Simulation summary

compound & symmetry & system & experimental value & method & remark & result \\
\hline
trigonal Ti5S2Se6Te2 & P3m1, No. 156 & biaxial ε∥ = +2%, (0001) plane & - & r2SCAN+rVV10 & - & lowest Γ-point phonon frequency excluding acoustic modes (imaginary reported as negative) 15.81 1/cm \\
orthorhombic Rb2PtO2 & Immm, No. 71 & - & - & r2SCAN & - & ΔHf -1.1 eV/atom \\
orthorhombic Zr5Nb3Pd2 & Amm2, No. 38 & - & - & PET-MAD-S 1.6 (machine-learned potential) & doubtful: the cell and its end members may not have kept one structure & Nb4Pd–Zr4Pd mixing energy (Fmmm endmembers as reference) 99.37 meV/atom \\
tetragonal SrMgZnSi2 & I-4m2, No. 119 & - & - & WC & - & ΔHf -0.3 eV/atom \\
trigonal platinum ditelluride & P-3m1, No. 164 & ε = +1% along [11-20], all other strain components zero & - & r2SCAN & without LO-TO splitting & top zone-centre optical mode 167 1/cm \\
cubic ZrV3 & Fm-3m, No. 225 & - & - & WC & - & calculated band gap Eg 0.0 eV \\
L12 Ni3Co & Pm-3m & - & - & r2SCAN+rVV10 & doubtful: the cells may be in different spin or electronic states, so their differences needn't come from the stated change & average volume per atom 10 A^3/atom \\
3R-tungsten disulphide & - & - & WS2 (P63/mmc): thermal conductivity 53 W/(m K) (bilayer), thermal conductivity 124 W/(m K) (in the basal plane, 295 K) & r2SCAN+D3(BJ) & - & lowest Γ-point phonon frequency excluding acoustic modes (imaginary reported as negative) 299.8 1/cm; Tr(κL)/3 at 300 K 131.1 W/mK; phonon thermal conductivity perpendicular to the c-axis at 300 K 194.9 W/mK; mean κ_lat of the monoisotopic crystal at T = 300 K 181.1 W/mK \\
cubic aluminium nitride & F-43m, No. 216 & - & AlN (F-43m): smallest direct gap 5.93 eV (film, spectroscopic ellipsometry) & evGW@r2SCAN & - & calculated direct gap Eg,dir 6.777 eV \\
orthorhombic CN & Pnnm, No. 58 & biaxial ε∥ = -3%, (010) plane & - & PBEsol & - & calculated band gap Eg 4.0 eV \\
tetragonal Ba2Mg2As2O & I4/mmm, No. 139 & - & - & MACE-MPA-0 (machine-learned potential) & without LO-TO splitting & top zone-centre optical mode 290 1/cm \\
C49 HfSi2 & Cmcm & - & - & r2SCAN & without LO-TO splitting & top zone-centre optical mode 456 1/cm \\
L10 NiPd & P4/mmm, No. 123 & - & - & optB88-vdW & - & lowest Γ-point phonon frequency excluding acoustic modes (imaginary reported as negative) 180.1 1/cm \\
orthorhombic Ba3SrHf4O12 & Amm2, No. 38 & biaxial ε∥ = +1.2%, (001) plane & - & r2SCAN & - & average volume per atom 15 A^3/atom \\
hexagonal Ag2LaZn3 & P6/mmm, No. 191 & - & - & PBEsol & - & average volume per atom 19 A^3/atom \\
CsNa5Bi2 & P3m1 & - & - & r2SCAN & - & lowest Γ-point phonon frequency excluding acoustic modes (imaginary reported as negative) 24.83 1/cm \\
trigonal Ta2WMoP4 & P3m1, No. 156 & - & - & r2SCAN & - & density of states within about 0.2 eV of the Fermi energy 0.414 states/eV per atom \\
trigonal TiSi2C3 & P3m1, No. 156 & - & - & PET-OMAD-S+D3(BJ) (machine-learned potential) & - & elastic modulus C44 33.46 GPa; Poisson's ratio (Hill) 0.324; vL (polycrystal) 9.238 km s⁻¹; polycrystalline transverse sound velocity 4.715 km s⁻¹; Debye temperature from elastic wave velocities 707.8 K \\
Pt4S7Te & R3m & on the lattice of Mo4S7Te & - & PET-MAD-S 1.6 (machine-learned potential) & - & lowest Γ-point phonon frequency excluding acoustic modes (imaginary reported as negative) 89.22 1/cm \\
orthorhombic CaLaRu4P4 & Cmmm, No. 65 & - & - & PBEsol & doubtful: it relaxed to a cell whose proportions differ from the given one's by over 8% & K0 124 GPa \\
hexagonal ordered Ba0.25Sr0.75O & P63/mmc, No. 194 & - & - & DD-PBE0 & - & calculated band gap Eg 4.5 eV \\
monoclinic ScAgS2 & C2, No. 5 & - & - & r2SCAN & - & lowest Γ-point phonon frequency excluding acoustic modes (imaginary reported as negative) 42.95 1/cm; Tr(κL)/3 at 300 K 1.320 W/mK; mean κ_lat of the monoisotopic crystal at T = 300 K 1.322 W/mK \\
alpha-Bi2SeO5 & - & biaxially strained by +1.6% in the (100) plane, cell otherwise fixed & - & rVV10 & - & calculated band gap Eg 2.6 eV \\
trigonal NbMoSe2Te2 & P3m1, No. 156 & - & - & optB88-vdW & - & magnetic moment 0.0 μB/atom \\
tetragonal SrSnSSe & P4/mmm, No. 123 & - & - & PBEsol & doubtful: the gap is so narrow that the bands may be crossed or inverted & calculated direct gap Eg,dir 0.045 eV \\
tetragonal WNi4 & I4/m, No. 87 & [110] axis strained uniaxially by -2.4% & - & r2SCAN & - & density of states within about 0.2 eV of the Fermi energy 0.892 states/eV per atom; strain energy Es 5.028 meV/atom; applied uniaxial stress (σ > 0 for tension) -5.670 GPa \\
GeAs2Te4 & R-3m & -2.4% uniaxial strain along [1-100] & - & LDA & without LO-TO splitting & top zone-centre optical mode 203 1/cm \\
Pb2Sn2Te2SSe & Cm & - & - & HSE06 & - & average volume per atom 31 A^3/atom \\
tetragonal Heusler FeRh2Sn & - & - & - & PBEsol & not the ground state & density of states within about 0.4 eV of the Fermi energy 1.212 states/eV per atom; largest normal-mode wavenumber at the simulation cell's Brillouin-zone center 233.2 1/cm; highest spin moment of any atom 3.059 μ_B \\
Ta3Cr & P4/mmm & +1% biaxial strain in the (100) plane & - & HSE06 & - & average volume per atom 17 A^3/atom \\
orthorhombic ZrCu2Ni2Ga & Imm2, No. 44 & - & - & WC & - & density of states within about 0.4 eV of the Fermi energy 0.585 states/eV per atom \\
tetragonal GaAl2PAs2 & I-4m2, No. 119 & biaxial ε∥ = +3.6%, (001) plane & - & HSE06 & - & calculated band gap Eg 1.7 eV \\